Calculated properties

According to DFT-PBE, hexagonal SnSiC2 in P6_3mc (+4.5% shear strain between [1-100] and [0001]) has a computed Eg^dir of 2.053 eV. According to DFT (LDA), monoclinic In3GaN4 in Pm (+4.5% shear strain between [001] and [010]) has a strain energy of 5.750 meV per atom and a τ_shear of 2.869 GPa. At the PET-OMat-S+D3(BJ) (machine-learned potential) level, orthorhombic Ga2PAs in Pmn2_1 shows a K0 of 74 GPa. According to PET-OMAD-S+D3(BJ) (machine-learned potential), 1T-HfSe2 in P-3m1 (-1.6% biaxial strain in the (0001) plane) has an atomic volume of 22.0 Å³/atom. According to DFT (LDA), monoclinic PdNi3Ge2Si2 in Pm has a formation energy of -0.44 eV per atom. At the PBE+D3(BJ) level, trigonal SrAl2Si2 in P-3m1 (+1.5% biaxial strain in the (0001) plane) shows a DOS within ~0.2 eV of EF of 0.121 states/eV per atom. At the RPBE level, Hf6CN3 in Pm (+1.5% biaxial strain in the (100) plane) shows a DOS within ~0.2 eV of EF of 0.460 states/eV per atom. At the DFT-PBE level, rhombohedral InAlO3 in R-3c shows a Debye temperature from elastic constants of 521.6 K. According to DFT-PBE, Na2GaBC2 in P-6m2 has a DOS within ~0.2 eV of EF of 0.143 states/eV per atom. At the DFT-PBEsol level, tetragonal Ti3Ta2Ru4Cu in P4mm (+0.8% biaxial strain in the (001) plane) shows an atomic volume of 14.7 Å³/atom. According to r2SCAN+rVV10, orthorhombic BN (boron nitride) in Fmm2 (remark: without LO-TO splitting) has a top zone-centre optical mode of 1364 cm-1. In experiments on BN (hexagonal, AA' stacking, P63/mmc), the highest zone-centre phonon is 1366 cm⁻¹ (Raman spectroscopy). At the DFT-PBEsol level, spinel Ni3O4 shows a DOS within ~0.4 eV of EF of 0.625 states/eV per atom.